DFT results

When the (001) surface of CsCN7 [P212121] (ending in N over N) is calculated with r2SCAN, the tensile surface stress averaged over directions is 0.1 N/m.
We ran r²SCAN+rVV10 on the O2PdF5 (01-1) surface [No. 1] (terminated by F over F, F and O2Pd) and found that its work function is 8.95 eV.
We ran r²SCAN with HSE06 band edges on Al vacancy in InAlN2 [I-42d] and found that its unpaired electrons (charge +3) is 0.00, its unpaired electrons (charge +2) is 1, its unpaired electrons (charge +1) is 0.00, its unpaired electrons (charge 0) is 1, its unpaired electrons (charge -1) is 2 and its unpaired electrons (charge -2) is 1.
When the PdSe2O5 (110) surface [No. 15] (terminated by SeO over 2 O) is calculated with r²SCAN+rVV10, the tensile surface stress averaged over directions is 0.3 N/m.
When B on S's site in SrB2S4 [P21/c] (site 4e at 0.47 0.2 0.06) is calculated with r²SCAN with HSE06 band edges (remark: further charges may be stable), the transition level above valence band (-1/-2) is 2.81 eV and the transition level below conduction band (-1/-2) is 1.02 eV.
We ran r²SCAN with HSE06 band edges on Al_Zn in 15R-ZnS [No. 160] (at (0, 0, 0.27) on Wyckoff site 3a, growth optimized to form this defect) (remark: further charges may be stable) and found that its formation energy with Fermi level at valence band top (charge +1) is -1.98 eV, its formation energy with Fermi level at valence band top (charge 0) is 1.41 eV and its formation energy with Fermi level at valence band top (charge -1) is 5.18 eV.
When the Ni3Yb (10-11) surface [No. 166] (terminated by Yb over Ni and, on the other side, terminated by Ni over Yb) is calculated with r2SCAN, the mean surface energy is 1.77 J/m² and the mean tensile surface stress averaged over directions is 2.2 N/m.
When Mg_Al in AlScTeO6 [No. 163] (in the growth regime where the defect forms most readily) is calculated with r²SCAN with HSE06 band edges (remark: further charges may be stable), the formation energy with Fermi level at valence band top (charge 0) is 1.98 eV and the formation energy with Fermi level at valence band top (charge -1) is 3.19 eV.
When F_O in anorthite (Al2CaSi2O8) [No. 2] (2i site at (0.01, 0.07, 0.33)) is calculated with HSE06, the transition level above valence band (+1/-1) is 4.79 eV and the transition level below conduction band (+1/-1) is 1.93 eV.
When Ruddlesden-Popper Sr2SnO4 [I4/mmm] is calculated with r2SCAN, the calculated least direct gap is 3.96 eV and the calculated band gap with spin-orbit coupling is 3.59 eV. Measurements on Sr2SnO4 (Cmce) find an optical gap of 4.6 eV (roughly, at an unstated temperature, by optical absorption).
When the PtCo5S8 (110) surface [No. 216] (terminated by half a plane of S over half a plane of Co, half a plane of S and Co3PtS4) is calculated with r2SCAN, the surface energy is 1.10 J/m2.
We ran HSE06 on Mg_Pt in PtMgSr3O6 [No. 167] (remark: further charges may be stable) and found that its transition level above valence band (0/-1) is 0.79 eV, its transition level below conduction band (0/-1) is 3.70 eV, its transition level above valence band (-1/-2) is 0.87 eV and its transition level below conduction band (-1/-2) is 3.62 eV.